DFT results

SbPSe in P4/nmm
functional: LDA
average volume per atom: 21.1 Å^3/atom

AlCr6P in #200
functional: r2SCAN+rVV10
formation energy from the elements: -0.06 eV/atom

BaO6SrTaZr in #131
functional: PBEsol
formation energy from the elements: -3.17 eV/atom

Rn in #229, at 1.5 GPa
functional: B1WC
calculated band gap: 5.72 eV

NiCu5 in Cmmm, at 5 GPa
functional: SevenNet-l3i5 (machine-learned potential)
G_VRH: 52.22 GPa
modulus of elasticity (Hill average): 143.3 GPa
Poisson's ratio from the Hill-averaged bulk and shear moduli: 0.373
longitudinal acoustic velocity (polycrystalline average): 5.274 km/s
transverse acoustic velocity vT in polycrystalline form: 2.376 km/s
θD from the mean sound velocity: 355.9 K

Cu5In in #164
functional: PBEsol
average volume per atom: 13.4 Å^3/atom

C8H4N2Se2 in P21/c
functional: r2SCAN+rVV10
calculated band gap: 3.03 eV

moganite (O2Si) in #15, -1.5% uniaxial strain along [100]
functional: DD-r2SCANH
calculated smallest direct gap: 10.58 eV
observed: unstrained O2Si (P42/mnm): optical gap = 8.75 eV (single crystal, 290 K, optical absorption threshold)